DFT results

Compound  Space group  System  Theory  Remark  Computed VBM–CBM gap [eV]  measured
Ga2Al3P4As  Imm2  +2.4% biaxial strain in the (010) plane, other dimensions held  TASK  -  2.36  -
AgSc2Si2  P4/mbm, tetragonal  -  MS0  -  0.00  -
ordered In0.25Al0.75P  P-4m2, tetragonal  under 1 GPa  evGW0@r²SCAN  -  2.35  -
ordered Sn0.2Ge0.2Si0.6  R3m, rhombohedral  -  HSEsol  -  0.32  -
gupeiite (Fe3Si)  -  -  HISS  -  0.00  band gap 0 eV (metallic, no gap)
Ti2LaKO6  Imm2, orthorhombic  -  BEEF-vdW  -  2.03  -
Hf2Sn  Cmmm  -  SG4  -  0.00  -
TiCu3LiTe4  P-43m, cubic  biaxially strained by +3% in the (111) plane  HSE06  -  1.79  unstrained TiCu3LiTe4 (P-43m): band gap 1.34 eV (powder, diffuse reflectance)
ordered Sr0.5Ba0.5Se0.5Te0.5  R3m, rhombohedral  -  M08-SO  -  4.00  -
AuLaS2O  P21, monoclinic  -  HSE06  -  2.15  -
Ta6O  C2/m, monoclinic  biaxially strained by -1.2% in the (001) plane  HSE12s+SOC  -  0.00  -
RhTiAs  F-43m, cubic  uniaxial [111] strain of +1%  GW (G0W0 from HSE06)  -  1.39  -
wolframite-type MoNiO4  -  under biaxial strain of +2% in the (010) plane, other dimensions fixed  HSE06  not the ground state  3.21  unstrained MoNiO4 (P2/c): band gap 1.7 eV (polycrystal, 295 K, optical reflectance edge)
K6S2Se  I4/mmm, tetragonal  -  DD-RSH-CAM  -  4.50  -
Cu3S2Se  R3m, rhombohedral  -  GGA-PBEsol  -  0.00  -
Ni6Zr2HfSc3  C2/m, monoclinic  biaxially strained by -1% in the (001) plane  HSE06  -  0.00  -
orthorhombic IrV  -  uniaxial [010] strain of +2.4%  HSE12s  -  0.00  -
PtLaBN  P4/nmm, tetragonal  -  LDA  -  0.00  band gap 0 eV (a metal, no gap)
Be4Se3O  P-43m  +2% uniaxial strain along [110]  r²SCAN  -  1.96  -
Ga7P6As  R3m, rhombohedral  -  HSE06  -  2.01  -
ZrGaSe  P4/nmm  -  HISS  -  0.00  -
Nb2TaSb3  Imm2, orthorhombic  under 6 GPa  HSEsol  -  0.00  -
BiY2O2  I4/mmm, tetragonal  +4.5% axial strain along [100] at fixed cross-section  mBEEF  -  0.00  unstrained BiY2O2 (I4/mmm): band gap 0 eV (a metal, no gap)
Cd4BeSe5  R3m, rhombohedral  -  r²SCAN+D4  -  1.27  -